Simulation summary

Within DFT-HSE06, AgMn4O8 (P2/m) is found to have a calculated VBM–CBM gap of 1.67 eV.

CrNiAl2 (P4/mmm) was studied in r2SCAN, quasi-harmonic to first order, where its mean linear thermal expansion coefficient at 300 K from r2SCAN equals 12.2 10⁻⁶/K, its linear thermal expansivity α averaged from 300 K to 1000 K using the r2SCAN meta-GGA equals 13.2 10⁻⁶/K, its thermodynamic Gruneisen parameter γth at T = 300 K from the r2SCAN meta-GGA equals 1.57 and its thermal pressure coefficient αK_T at 300 K calculated with r²SCAN equals 4.40 MPa/K.

Within PBE0, rutile hafnium dioxide (P4_2/mnm) (remark: without LO-TO splitting) is found to have a top zone-centre optical mode of 805 1/cm. In experiments on HfO2 (P21/c), the highest zone-centre phonon is 773 cm⁻¹ (Raman scattering).

The (100) face of Mg5Ag2Sb4 (P-42m) was studied in DFT-r2SCAN, where its surface energy per unit area equals 0.60 J/m².

Y2Mo4O15 (P2_1/c) was studied in DFT-HSE06, where its calculated VBM–CBM gap equals 4.80 eV. Measurements on it find a band gap of 3.5 eV (monoclinic, powder, UV-vis diffuse reflectance).

Within Boltzmann equation in PET-MAD, on a structure that the potential relaxed and DFT didn't, CaCo2O4 (P2_1/m) (temperature: 300) is found to have an off-diagonal fraction κOD/κL at 300 K (phonon Boltzmann transport, MLFF) of 1.19 %, a Γ_4ph/Γ_total of heat-carrying modes (300 K, BTE, ML potential) of 3.8 %, a cutoff MFP giving half of the total lattice thermal conductivity at 300 K by the BTE with a machine-learned force field of 42.3 nm, a BTE-calculated a-axis lattice thermal conductivity κL at T = 300 K using a machine learning potential (MLP) of 34.80 W/m-K, a bb component of the lattice thermal conductivity tensor at 300 K (BTE with MLIP force constants) of 32.12 W/m-K and a lattice thermal conductivity along [001] at 300 K obtained by solving the BTE with MLIP force constants of 14.40 W/m-K.

Within DFT-HSE06, ZrCuSiAs-type LaZnAsO (P4/nmm) is found to have a cell volume per atom of 19.1 Å³ per atom.

ordered Cd0.5Zn0.5Sb2 (P2_12_12_1) (temperature: 600, bands: hse06, carriers: electrons, doping: 19) was studied in perturbation theory (r2SCAN), where its optical dielectric constant (AMSET input) equals 12.7.

Within an independent-particle absorption spectrum (r2SCAN, shifted to HSE06's gap), LaMgZnNbN4 (I-4) is found to have a calculated offset of the absorption edge above Eg of 0.60 eV, a birefringence Δn at 589 nm of 0.073 and an optical constant n at 589 nm of 2.71.

Within DFT-r2SCAN, Mn5Fe3Si16 (P4/mmm) is found to have a density of 4.90 g/cm³, an energy above the convex hull of competing phases of 45 meV per atom, a cohesive energy per atom of 4.58 eV per atom and a DOS at the Fermi level of 0.25 per eV per atom.

The (0001) surface of Li4ZnGa2 (R3m) was studied in DFT-r2SCAN, where its surface energy per unit area equals 0.78 J/m².

Within Boltzmann equation in r2SCAN, yttrium(III) oxide (Y2O3) (R-3c) (temperature: 300) is found to have an orientationally averaged κ_lat at 300 K from r2SCAN of 13.4 W/m-K, a r2SCAN BTE phonon thermal conductivity κph in the direction of poorest heat conduction at 300 K of 12.60 W/m-K, a ratio of κL in the most conductive direction to that in the least conductive at 300 K (Boltzmann transport, r²SCAN) of 1.09, a mean relative phonon linewidth at 300 K (BTE, r2SCAN) of 1.58 % and a Wigner coherence term as a fraction of the total lattice thermal conductivity at 300 K (r2SCAN, Boltzmann transport) of 2.44 %. As measured, Y2O3 (Ia-3) has a thermal conductivity of 13 W/(m K) (ceramic, 298 K, laser flash).

Within DFT-r2SCAN, TlMoO4 (P-3) is found to have a ΔEf of -1.69 eV per atom.

Within r2SCAN+U, 21R-Ba7Ca2Mn5O20 (remark: the magnetic order is undecided) is found to have a total magnetic moment per atom of 0.03 μB per atom.

LiZn5N4 (P-42m) was studied in G0W0 from r2SCAN, where its hot-electron lifetime at 2 eV (G0W0) equals 3.2 fs, its inelastic mean free path (IMFP) of 2 eV electrons from G₀W₀ equals 2.3 nm, its inelastic mean free path (IMFP) of 5 eV electrons from G₀W₀ equals 1.2 nm, its G0W0 hole lifetime at 2 eV equals 1.0 fs and its hot-hole inelastic mean free path λh at 2 eV from one-shot GW equals 0.3 nm.

Within r2SCAN+rVV10, Ca4GeSe5 (I4) is found to have a bulk modulus of 51 GPa.